crystal & symmetry & experiment & functional & remark & result \\
\hline
tetragonal Sr$_3$CaMn$_2$O$_8$ & No. 99 & - & r2SCAN+U & - & maximum phonon wavenumber 813 cm^-1; highest zone-center longitudinal optical phonon frequency 725 cm^-1; arithmetic mean of the phonon frequencies 318 cm^-1; T$_D$ derived from the average phonon frequency 611 K; widest gap in the phonon density of states 0 cm^-1; zero-point energy 59.2 meV atom⁻¹ \\
hexagonal Rb$_2$GeSi$_3$O$_9$ & No. 176 & - & r2SCAN & - & maximum phonon wavenumber 1181 cm^-1; arithmetic mean of the phonon frequencies 460 cm^-1; T$_D$ derived from the average phonon frequency 882 K; widest gap in the phonon density of states 171 cm^-1; zero-point energy 85.5 meV atom⁻¹; constant-volume specific heat (Cv, 298 K) 0.534 J g⁻¹ K⁻¹ \\
rhombohedral K$_3$(CO$_3$)F & No. 167 & - & r2SCAN & - & maximum phonon wavenumber 1459 cm^-1; highest zone-center longitudinal optical phonon frequency 1459 cm^-1; arithmetic mean of the phonon frequencies 368 cm^-1; T$_D$ derived from the average phonon frequency 707 K; widest gap in the phonon density of states 375 cm^-1; zero-point energy 68.5 meV atom⁻¹ \\
hexagonal Ru$_7$B$_3$ & No. 186 & Debye temperature = 470.2 K (polycrystal, calorimetric, T^3 term of low-temperature specific heat) & r2SCAN & - & maximum phonon wavenumber 650 cm^-1; arithmetic mean of the phonon frequencies 273 cm^-1; T$_D$ derived from the average phonon frequency 523 K; widest gap in the phonon density of states 157 cm^-1; zero-point energy 50.7 meV atom⁻¹; constant-volume specific heat (Cv, 298 K) 0.284 J g⁻¹ K⁻¹ \\
tetragonal MnPd$_4$ & No. 87 & - & r2SCAN & - & maximum phonon wavenumber 218 cm^-1; arithmetic mean of the phonon frequencies 144 cm^-1; T$_D$ derived from the average phonon frequency 276 K; widest gap in the phonon density of states 0 cm^-1; zero-point energy 26.8 meV atom⁻¹; constant-volume specific heat (Cv, 298 K) 0.248 J g⁻¹ K⁻¹ \\
RuNiLa$_{2}$O$_{6}$ & P2$_{1}$/c & - & r2SCAN+U & may be too low, without LO-TO splitting & maximum phonon wavenumber 668 cm^-1 \\
NiAlCrO4 & P41 & - & r2SCAN+U & - & maximum phonon wavenumber 743 cm^-1; highest zone-center longitudinal optical phonon frequency 738 cm^-1; arithmetic mean of the phonon frequencies 426 cm^-1; T$_D$ derived from the average phonon frequency 818 K; widest gap in the phonon density of states 0 cm^-1; zero-point energy 79.3 meV atom⁻¹ \\
V5Si3 & I4/mcm & V5Si3 (I4/mcm): Debye temperature = 345 K (film, from parallel-resistor fit to resistivity curve, Bloch-Grüneisen resistivity fit) & r2SCAN & - & maximum phonon wavenumber 558 cm^-1; arithmetic mean of the phonon frequencies 286 cm^-1; T$_D$ derived from the average phonon frequency 548 K; widest gap in the phonon density of states 0 cm^-1; zero-point energy 53.1 meV atom⁻¹; constant-volume specific heat (Cv, 298 K) 0.498 J g⁻¹ K⁻¹ \\
δ′-NbN & P63/mmc & NbN (hexagonal epsilon-NbN, P63/mmc): Debye temperature = 738 K (ceramic, 300 K, from elastic constants, ultrasonic interferometry) & r2SCAN & - & maximum phonon wavenumber 664 cm^-1; arithmetic mean of the phonon frequencies 392 cm^-1; T$_D$ derived from the average phonon frequency 752 K; widest gap in the phonon density of states 96 cm^-1; zero-point energy 72.9 meV atom⁻¹; constant-volume specific heat (Cv, 298 K) 0.343 J g⁻¹ K⁻¹ \\
PbSe2O5 & P21/c & - & r2SCAN & - & maximum phonon wavenumber 876 cm^-1; highest zone-center longitudinal optical phonon frequency 876 cm^-1; arithmetic mean of the phonon frequencies 315 cm^-1; T$_D$ derived from the average phonon frequency 604 K; widest gap in the phonon density of states 124 cm^-1; zero-point energy 58.5 meV atom⁻¹ \\
trigonal BaCa$_2$O$_3$ & No. 164 & - & r2SCAN & - & maximum phonon wavenumber 515 cm^-1; highest zone-center longitudinal optical phonon frequency 515 cm^-1; arithmetic mean of the phonon frequencies 239 cm^-1; T$_D$ derived from the average phonon frequency 459 K; widest gap in the phonon density of states 0 cm^-1; zero-point energy 44.5 meV atom⁻¹ \\
hexagonal La$_3$AgSnSe$_7$ & No. 173 & - & r2SCAN+rVV10 & - & maximum phonon wavenumber 270 cm^-1; highest zone-center longitudinal optical phonon frequency 270 cm^-1; arithmetic mean of the phonon frequencies 125 cm^-1; T$_D$ derived from the average phonon frequency 240 K; widest gap in the phonon density of states 26 cm^-1; zero-point energy 23.3 meV atom⁻¹ \\
CoSnTeO6 & P-31c & - & r2SCAN+U & - & maximum phonon wavenumber 698 cm^-1; arithmetic mean of the phonon frequencies 388 cm^-1; T$_D$ derived from the average phonon frequency 744 K; widest gap in the phonon density of states 44 cm^-1; zero-point energy 72.2 meV atom⁻¹; constant-volume specific heat (Cv, 298 K) 0.410 J g⁻¹ K⁻¹ \\
monoclinic BiTeSe & No. 12 & - & r2SCAN+rVV10 & - & maximum phonon wavenumber 198 cm^-1; highest zone-center longitudinal optical phonon frequency 190 cm^-1; arithmetic mean of the phonon frequencies 97 cm^-1; T$_D$ derived from the average phonon frequency 187 K; widest gap in the phonon density of states 33 cm^-1; zero-point energy 18.1 meV atom⁻¹ \\
alpha-neodymium(III) sulfide & - & Debye temperature = 387 K (α, calorimetric, Debye fit to data above 150 K) & r2SCAN & - & maximum phonon wavenumber 328 cm^-1; arithmetic mean of the phonon frequencies 180 cm^-1; T$_D$ derived from the average phonon frequency 345 K; widest gap in the phonon density of states 0 cm^-1; zero-point energy 33.4 meV atom⁻¹; constant-volume specific heat (Cv, 298 K) 0.302 J g⁻¹ K⁻¹ \\
orthorhombic Y$_2$HfO$_5$ & No. 63 & - & r2SCAN & - & maximum phonon wavenumber 771 cm^-1; highest zone-center longitudinal optical phonon frequency 771 cm^-1; arithmetic mean of the phonon frequencies 334 cm^-1; T$_D$ derived from the average phonon frequency 640 K; widest gap in the phonon density of states 13 cm^-1; zero-point energy 62.0 meV atom⁻¹ \\
orthorhombic Na$_2$SrMgBi$_2$ & No. 26 & - & r2SCAN+rVV10 & - & maximum phonon wavenumber 255 cm^-1; highest zone-center longitudinal optical phonon frequency 237 cm^-1; arithmetic mean of the phonon frequencies 115 cm^-1; T$_D$ derived from the average phonon frequency 221 K; widest gap in the phonon density of states 10 cm^-1; zero-point energy 21.5 meV atom⁻¹ \\
triclinic AgCr(PO$_4$)$_2$ & No. 2 & - & r2SCAN+U & may be too low, without LO-TO splitting & maximum phonon wavenumber 1084 cm^-1 \\
LiSrC3O3N3 & C2/c & - & r2SCAN & - & maximum phonon wavenumber 1604 cm^-1; highest zone-center longitudinal optical phonon frequency 1604 cm^-1; arithmetic mean of the phonon frequencies 653 cm^-1; T$_D$ derived from the average phonon frequency 1252 K; widest gap in the phonon density of states 158 cm^-1; zero-point energy 121.4 meV atom⁻¹ \\
trigonal YRhTeO$_6$ & No. 163 & - & r2SCAN & - & maximum phonon wavenumber 720 cm^-1; arithmetic mean of the phonon frequencies 390 cm^-1; T$_D$ derived from the average phonon frequency 747 K; widest gap in the phonon density of states 88 cm^-1; zero-point energy 72.4 meV atom⁻¹; constant-volume specific heat (Cv, 298 K) 0.396 J g⁻¹ K⁻¹ \\
trigonal CaMgCoF$_6$ & No. 163 & - & r2SCAN+U & - & maximum phonon wavenumber 550 cm^-1; highest zone-center longitudinal optical phonon frequency 550 cm^-1; arithmetic mean of the phonon frequencies 281 cm^-1; T$_D$ derived from the average phonon frequency 539 K; widest gap in the phonon density of states 0 cm^-1; zero-point energy 52.2 meV atom⁻¹ \\
C10H22MgO2 & C2/c & - & r2SCAN+rVV10 & - & maximum phonon wavenumber 3119 cm^-1; arithmetic mean of the phonon frequencies 1283 cm^-1; T$_D$ derived from the average phonon frequency 2462 K; widest gap in the phonon density of states 1363 cm^-1; zero-point energy 238.6 meV atom⁻¹; constant-volume specific heat (Cv, 298 K) 1.45 J g⁻¹ K⁻¹ \\
tetragonal Mg$_6$CoMnO$_8$ & No. 123 & - & r2SCAN+U & - & maximum phonon wavenumber 654 cm^-1; highest zone-center longitudinal optical phonon frequency 652 cm^-1; arithmetic mean of the phonon frequencies 365 cm^-1; T$_D$ derived from the average phonon frequency 701 K; widest gap in the phonon density of states 11 cm^-1; zero-point energy 67.9 meV atom⁻¹ \\
BaGeB2S6 & P1 & - & r2SCAN & - & maximum phonon wavenumber 719 cm^-1; highest zone-center longitudinal optical phonon frequency 710 cm^-1; arithmetic mean of the phonon frequencies 309 cm^-1; T$_D$ derived from the average phonon frequency 593 K; widest gap in the phonon density of states 119 cm^-1; zero-point energy 57.5 meV atom⁻¹ \\
Ba2MgS3 & Pnma & - & r2SCAN+rVV10 & - & maximum phonon wavenumber 379 cm^-1; highest zone-center longitudinal optical phonon frequency 379 cm^-1; arithmetic mean of the phonon frequencies 176 cm^-1; T$_D$ derived from the average phonon frequency 337 K; widest gap in the phonon density of states 17 cm^-1; zero-point energy 32.7 meV atom⁻¹ \\
trigonal potassium hexafluororhenate(IV) & No. 164 & - & r2SCAN & - & maximum phonon wavenumber 617 cm^-1; arithmetic mean of the phonon frequencies 238 cm^-1; T$_D$ derived from the average phonon frequency 456 K; widest gap in the phonon density of states 222 cm^-1; zero-point energy 44.2 meV atom⁻¹; constant-volume specific heat (Cv, 298 K) 0.514 J g⁻¹ K⁻¹ \\
trigonal Ca$_2$NiMnO$_6$ & No. 149 & - & r2SCAN+U & - & maximum phonon wavenumber 694 cm^-1; arithmetic mean of the phonon frequencies 386 cm^-1; T$_D$ derived from the average phonon frequency 741 K; widest gap in the phonon density of states 0 cm^-1; zero-point energy 71.9 meV atom⁻¹; constant-volume specific heat (Cv, 298 K) 0.636 J g⁻¹ K⁻¹ \\
Ir2TbGe2 & P4/nmm & - & r2SCAN & - & maximum phonon wavenumber 298 cm^-1; arithmetic mean of the phonon frequencies 146 cm^-1; T$_D$ derived from the average phonon frequency 281 K; widest gap in the phonon density of states 17 cm^-1; zero-point energy 27.2 meV atom⁻¹; constant-volume specific heat (Cv, 298 K) 0.172 J g⁻¹ K⁻¹ \\
tetragonal BiFeO$_4$ & No. 88 & - & r2SCAN+U & has imaginary modes; may be too low, without LO-TO splitting & maximum phonon wavenumber 674 cm^-1 \\
rhombohedral bismuth scandate & No. 161 & - & r2SCAN & - & maximum phonon wavenumber 668 cm^-1; arithmetic mean of the phonon frequencies 302 cm^-1; T$_D$ derived from the average phonon frequency 579 K; widest gap in the phonon density of states 71 cm^-1; zero-point energy 56.1 meV atom⁻¹; constant-volume specific heat (Cv, 298 K) 0.338 J g⁻¹ K⁻¹ \\
KNiTc2O8 & C2/m & - & r2SCAN+U & has imaginary modes; may be too low, without LO-TO splitting & maximum phonon wavenumber 938 cm^-1 \\
rhombohedral Cd$_4$TeS$_3$ & No. 160 & - & r2SCAN+rVV10 & may be too low, without LO-TO splitting & maximum phonon wavenumber 298 cm^-1 \\